{"formula": "monoclinic HgZn2SSe2", "sg": "Pm", "xc": "HSE06", "theoretical widest DOS gap near the Fermi level E_F [eV]": 1.280, "theoretical energy of the lowest unoccupied state relative to the highest occupied state [eV]": 1.280}
{"formula": "enargite Cu3AsS4", "case": "Mn_As, sublattice concentration 1/4", "xc": "HSE06", "theoretical widest DOS gap near the Fermi level E_F [eV]": 0.207, "theoretical energy of the lowest unoccupied state relative to the highest occupied state [eV]": 0.000, "net spin magnetization integrated over the cell [Bohr magnetons]": 2, "largest atomic spin magnetic moment [Bohr magnetons]": 3.743, "expt.": "undoped Cu3AsS4 (Pmn21): band gap 1.24 eV"}
{"formula": "trigonal RbNiInCl6", "sg": "P312", "case": "In_i^{0}, 27-atom supercell", "xc": "r2SCAN", "theoretical widest DOS gap near the Fermi level E_F [eV]": 1.971, "theoretical energy of the lowest unoccupied state relative to the highest occupied state [eV]": 0.000}
{"formula": "orthorhombic Ga4Al3P7", "sg": "Imm2", "case": "Si_Ga (site 1 of 2), sublattice concentration 1/8", "xc": "HSE06", "theoretical widest DOS gap near the Fermi level E_F [eV]": 1.880, "theoretical energy of the lowest unoccupied state relative to the highest occupied state [eV]": 0.000}
{"formula": "chalcopyrite ZnSiP2", "sg": "I-42d", "xc": "HSE06", "theoretical widest DOS gap near the Fermi level E_F [eV]": 2.008, "theoretical energy of the lowest unoccupied state relative to the highest occupied state [eV]": 2.008, "expt.": "band gap 2.1 eV (chalcopyrite)"}
{"formula": "alpha-MoO3", "case": "Se_O (site 3 of 3), dopant: Se, 4.17%", "xc": "HSE06", "remark": "doubtful: the cells may differ in a second way, such as a distortion that only some of them made, so their differences needn't come from the stated change", "theoretical widest DOS gap near the Fermi level E_F [eV]": 1.698, "theoretical energy of the lowest unoccupied state relative to the highest occupied state [eV]": 1.698, "expt.": "undoped MoO3 (Pnma): band gap 2.9 eV (crystalline)"}
{"formula": "monoclinic AgCd2GaS2Se2", "sg": "Cm", "case": "Te_Se (next to 3 Cd and 1 Ga), sublattice concentration 1/8", "xc": "DSH", "theoretical widest DOS gap near the Fermi level E_F [eV]": 1.180, "theoretical energy of the lowest unoccupied state relative to the highest occupied state [eV]": 1.180}
{"formula": "NaCl-type BaO", "case": "Si_O, dopant: Si, 12.5%", "xc": "HSE06", "theoretical widest DOS gap near the Fermi level E_F [eV]": 0.739, "theoretical energy of the lowest unoccupied state relative to the highest occupied state [eV]": 0.000, "net spin magnetization integrated over the cell [Bohr magnetons]": 2, "largest atomic spin magnetic moment [Bohr magnetons]": 0.504, "expt.": "undoped BaO (rocksalt, Fm-3m): band gap 4.0 eV"}
{"formula": "periclase (MgO)", "xc": "HSE06", "theoretical widest DOS gap near the Fermi level E_F [eV]": 6.561, "theoretical energy of the lowest unoccupied state relative to the highest occupied state [eV]": 6.561, "expt.": "band gap 7.8 eV (direct)"}
{"formula": "TeO2", "sg": "P212121", "case": "Si substituting for Te, 1 in 8", "xc": "DD-r2SCANH", "theoretical widest DOS gap near the Fermi level E_F [eV]": 4.853, "theoretical energy of the lowest unoccupied state relative to the highest occupied state [eV]": 4.853, "expt.": "undoped TeO2 (α, P41212): optical gap 3.75 eV"}
{"formula": "triclinic InGa6P7", "sg": "P1", "xc": "HSE06", "theoretical widest DOS gap near the Fermi level E_F [eV]": 2.300, "theoretical energy of the lowest unoccupied state relative to the highest occupied state [eV]": 2.300}
{"formula": "trigonal LiYMo3O8", "sg": "P3m1", "case": "S_O (next to 1 Li), sublattice concentration 1/24", "xc": "HSE06", "theoretical widest DOS gap near the Fermi level E_F [eV]": 2.571, "theoretical energy of the lowest unoccupied state relative to the highest occupied state [eV]": 2.571}
{"formula": "monoclinic Cd4Zn2Se5Te", "sg": "Cm", "case": "V_Zn^{0} (next to 3 Se and 1 Te), 36-atom supercell", "xc": "DD-RSH-CAM", "theoretical widest DOS gap near the Fermi level E_F [eV]": 1.300, "net spin magnetization integrated over the cell [Bohr magnetons]": 2, "largest atomic spin magnetic moment [Bohr magnetons]": 0.510}
{"formula": "triclinic Hg2OCl", "sg": "P-1", "xc": "HSE06", "theoretical widest DOS gap near the Fermi level E_F [eV]": 2.745, "theoretical energy of the lowest unoccupied state relative to the highest occupied state [eV]": 2.745}
{"formula": "vacancy-ordered double perovskite Rb2TiBr6", "case": "Sb_Ti, sublattice concentration 1/4", "xc": "HSE06", "remark": "doubtful", "theoretical widest DOS gap near the Fermi level E_F [eV]": 0.889}
{"formula": "monoclinic Ba3V4O13", "sg": "C2/c", "case": "H_O (site 1 of 7), sublattice concentration 1/26", "xc": "r2SCAN+D3(BJ)", "theoretical widest DOS gap near the Fermi level E_F [eV]": 2.467, "theoretical energy of the lowest unoccupied state relative to the highest occupied state [eV]": 0.878}